| Compound | Symmetry | Case | Method | Result | expt. |
|---|---|---|---|---|---|
| wurtzite AlAs | P6₃mc, No. 186 | ε_biax = +3% in the (0001) plane | GGA-PBE | energy relative to the unstrained cell 18.95 meV/atom; mean in-plane stress, positive in tension 4.154 GPa | - |
| SeSiSr₃ | P3m1, No. 156 | at 1 gigapascals | GGA-PBEsol | mean electron effective mass 0.30 m_e | - |
| cubic AlLaO₃ | Pm3̄m, No. 221 | under uniaxial strain of -3% in the [110] direction | PBE+D4 | volume 11 Å³/atom | unstrained AlLaO3 (Pm-3m): volume = 11.11 Å³/atom (diffraction) |
| In₄NSb₃ | P4̄3m, No. 215 | - | LDA | calculated band gap 0.0 eV | - |